compound; symmetry; case; functional; remark; result; lab value
Fr2TaOCl5; I4mm; -; HSE06 hybrid DFT; -; "lattice constant a 7.310 Å; lattice constant c 11.24 Å"; -
YInO3; P63cm; Pd substituting for In, 1 in 6; HSE06 hybrid DFT; -; "lattice constant a 6.287 Å; lattice constant c 12.15 Å; mean distance from the doped site to its 5 nearest neighbours 2.068 Å; change in volume per atom -0.839 %"; -
TaNi2Al5; I4/mmm; -; r2SCAN meta-GGA; -; "lattice constant a 3.938 Å; lattice constant c 14.17 Å"; -
Cu; Fm-3m; Mn substituting for Cu, 12.5% Mn; r2SCAN meta-GGA; -; "lattice constant a 3.629 Å; mean distance from the doped site to its 12 nearest neighbours 2.566 Å; change in volume per atom 4.214 %"; -
LiN3; R-3m; -; r2SCAN meta-GGA; -; "lattice constant a 3.234 Å; lattice constant c 14.30 Å; density 1.883 g/cm³; mean distance to the nearest neighbour 1.439 Å; shortest distance between two atoms 1.178 Å"; LiN3 (C2/m): density 1.83 g/cm³ (298 K)
1T-niobium(IV) sulfide; P-3m1; -; r2SCAN+D3(BJ); -; "lattice constant a 3.370 Å; lattice constant c 5.883 Å"; NbS2 (P-3m1): a = 3.42, c = 5.938 Å (film, 293 K, synchrotron powder XRD)
Ag2In2SiS6; Cc; -; HSE06 hybrid DFT; -; "lattice constant a 12.30 Å; lattice constant b 7.273 Å; lattice constant c 12.27 Å"; -
CuBC4N4; P-43m; -; r2SCAN meta-GGA; -; lattice constant a 5.385 Å; a = 5.431 Å (X-ray diffraction)
Cu3AsSe4; I-42m; Br substitutional on Se (Br_Se), sublattice concentration 1/16; r2SCAN meta-GGA; -; "lattice constant a 5.555 Å; lattice constant c 11.22 Å; mean distance from the doped site to its 4 nearest neighbours 2.647 Å; change in volume per atom 0.994 %"; -
PtTeCl2; P21/m; Bi substitutional on Pt (Bi_Pt), sublattice concentration 1/8; r2SCAN+rVV10; -; "lattice constant a 7.393 Å; lattice constant b 3.732 Å; lattice constant c 7.980 Å; mean distance from the doped site to its 5 nearest neighbours 2.817 Å; change in volume per atom 2.035 %"; -
HfTi3Cr3N7; I4mm; -; r2SCAN meta-GGA; not the ground state; "lattice constant a 3.023 Å; lattice constant c 29.64 Å"; -
Pd8AgZn2; Immm; -; r2SCAN meta-GGA; -; "lattice constant a 4.057 Å; lattice constant b 6.909 Å; lattice constant c 11.96 Å; density 10.80 g/cm³; mean distance to the nearest neighbour 2.627 Å; shortest distance between two atoms 2.562 Å"; -